Simulation summary

zinc-blende InP, In-site Hf (HfIn)
functional: a hydrogen-like model (on r2SCAN+rVV10's band mass)
remark: a hydrogen-like estimate
donor level below the CBM (HSE06): 0.01 eV
HSE06 trap depth of the deepest defect level, relative to the nearest band edge: 0.01 eV

AgAl31O48 (space group R3)
functional: r²SCAN
G: 157 GPa
Young modulus: 390 GPa

Pd5AgP(1 1 1) (space group P4/mmm)
functional: r²SCAN
surface formation energy: 1.41 J/m²

BaInAlTe4 (space group P4/nbm)
functional: r²SCAN
bulk modulus: 22 GPa

Ru3Os2ZnSi4 (space group P4/mmm)
functional: r²SCAN
average volume per atom: 12.7 Å^3/atom

Mn3RuAl4 (space group Pmma)
functional: r²SCAN
formation energy from the elements: -0.42 eV/atom

gamma-In2S3
functional: r2SCAN+rVV10
crystal density: 4.78 g/cc
E_hull (compound itself excluded from the hull): 34 meV atom⁻¹
cohesive energy: 3.64 eV/atom
experiment: density 4.8 g/cm³ (γ, layered, stabilised with Sb); In2S3 (I41/amd): cohesive energy 3.45 eV per atom (heats of formation)

stannite-type Cu2CdSnTe4, carriers: holes
functional: HSE06 with spin-orbit coupling where it matters, averaged at 300 K, over all directions
average hole effective mass (HSE06): 0.44 m_0

HfSbH (space group P-6m2)
functional: HSE06 with spin-orbit coupling
spin–orbit lowering of the HSE06 gap E_g: 0.25 eV

InMo6S8(11-20) (space group R-3)
functional: r²SCAN
work function: 5.32 eV

Nb3AlC2(0001) (space group P63/mmc)
functional: the study of adsorption in the RPA (on RPBE's orbitals and structures)
energy of on-top CO relative to the most favourable alternative site in the random-phase approximation: 0.64 eV

Rh2ZrSi (space group Cmcm)
functional: r²SCAN
crystal density: 8.80 g/cc
E_hull (compound itself excluded from the hull): 22 meV atom⁻¹
cohesive energy: 6.33 eV/atom
N(E_F): 0.52 per eV per atom

Ni8Sn7V(BO3)16 (space group R-3)
functional: r2SCAN+U
formation energy from the elements: -2.21 eV/atom

LaSc15W16N48 (space group R3)
functional: r2SCANh
formation energy from the elements: -1.08 eV/atom

Cu2MgSnTe4 (space group I-42m)
functional: HSE06
calculated smallest valence-to-conduction band separation at the same k-point: 0.89 eV

Mg3Al2N4 (space group C2/c)
functional: DD-r2SCANH
calculated band gap E_g: 5.08 eV

Ti3GeO8 (space group C222)
functional: r²SCAN
crystal density: 4.26 g/cc
E_hull (compound itself excluded from the hull): 30 meV atom⁻¹
cohesive energy: 6.31 eV/atom

LuMg2SbO6 (space group R3)
functional: a hybrid's calculation of manganese's light (HSE06 ΔSCF on r2SCAN+U's structure, scaled to measurement)
emission energy E_em of Mn²⁺: 1.837 eV

ordered FeGa0.25Al0.75(1 1 2) (space group Pmmm), slab: large
functional: r²SCAN
ΔE_N* (r2SCAN): -0.13 eV
ΔE_O* (r2SCAN): -1.20 eV
E_ads(N) − E_ads(O) (r2SCAN): 1.074 eV

K2ThTe3 (space group C2/m)
functional: r²SCAN
average volume per atom: 39.5 Å^3/atom

Tb4SiSe3 (space group I4/mmm)
functional: r²SCAN
G: 51 GPa
Young modulus: 127 GPa

TaIn31Sn16S16 (space group P1)
functional: r2SCAN+rVV10
formation energy from the elements: -0.25 eV/atom

Zr2GaN (space group P63/mmc)
functional: PBEsol
G: 98 GPa
Young modulus: 243 GPa

Tl2Ca3O6 (space group Pbam)
functional: r²SCAN
average volume per atom: 14.1 Å^3/atom
experiment: volume 14.08 Å³/atom (diffraction)